Simulation summary

According to PBE+D3(BJ), ScSbSeTe₂ (R3m, rhombohedral) (remark: without LO-TO splitting) has an ω_max(Γ) of 243 cm-1.
According to GW (G0W0 from PBE), B1 zinc oxide (+0.5% biaxial strain in the (001) plane) has a calculated band gap E_g of 2.08 eV. Experiment gives unstrained ZnO (P63mc) a band gap of 3.37 eV (powder, 10 K, photoluminescence).
According to PBE0, CdPbI₄ (P4/mmm, tetragonal) (remark: doubtful: the step to a band edge, which was taken from another method's bands, may not hold here) has a calculated smallest valence-to-conduction band gap at the same k-point of 1.591 eV.
At the LDA level, tin monoxide (Pmn2₁, orthorhombic) (remark: doubtful: it includes the strain energy of another functional's geometry) shows a total energy with respect to the Cmc21 structure of -30.22 meV/atom.
At the PET-MAD-S 1.6 (machine-learned potential) level, SnTiCd₂O₆ (R3, rhombohedral) (+1.6% biaxial strain in the (0001) plane, other dimensions held) shows an E(ε) − E(0) of 8.154 meV/atom and an average in-plane normal stress (+ tensile, − compressive) of 6.400 GPa.
According to PET-MAD-S 1.6 (machine-learned potential), cuprite cuprous oxide has a compression modulus of 128 GPa. As measured, Cu2O (Pn-3m) has a bulk modulus of 112 GPa (cuprite, simple cubic, quoted earlier experiment).
At the PET-OMat-S (machine-learned potential) level, nickel germanide (P2₁3, cubic) shows a volume per atom of 13.2 Å³/atom. Experiment gives NiGe (Pnma) a volume of 13.40 Å³/atom (diffraction).
At the PBE level, a sheet of TaMoS4 (+4.5% biaxial strain in its plane) shows an E_vac − E_F of 6.09 eV.
At the RPBE level, B2 PtHf (remark: without LO-TO splitting) shows an ω_max(Γ) of 97 cm-1.
At the MACE-MPA-0 (machine-learned potential) level, ordered Ca₀.₅Sr₀.₅TiO₃ (P4/mmm, tetragonal) shows a formation enthalpy of -3.26 eV atom⁻¹.
According to PBE, CoPt₃Ti₄Si₈ (Pm, monoclinic) has a N(E) within ~0.4 eV of E_F of 0.627 states/eV per atom.
According to PBE, brookite (titanium dioxide) (-1% uniaxial strain along [001]) has a CBM effective mass of 1.81 m0. Measurements on unstrained TiO2 (anatase, I41/amd) find an electron mass of 1 m_e (approximate).
At the RPBE level, a two-dimensional structure of molybdenum disulfide shows a CBM effective mass of 0.46 m0.
According to PBEsol, Ge₃C (P3m1, trigonal) has a volume per atom of 17.0 Å³/atom.
According to PBE+D3(BJ), AsTaF₈ (Cmmm, orthorhombic) (remark: doubtful: the result may have an error that comes from the set-up or the analysis) has a CBM effective mass of 1.81 m0.
According to SevenNet-l3i5 (machine-learned potential), Zn₃Sn₂O₅ (Imm2, orthorhombic) has an arithmetic mean of the Voigt and Reuss shear moduli of 12.24 GPa, an aggregate Young's modulus Y (VRH) of 32.00 GPa, a Poisson's ratio (Hill) of 0.307, a polycrystalline longitudinal elastic wave velocity v_l of 2.950 km/s, a polycrystalline transverse sound velocity of 1.557 km/s and an elastic-constant Debye temperature T_D of 202.0 K.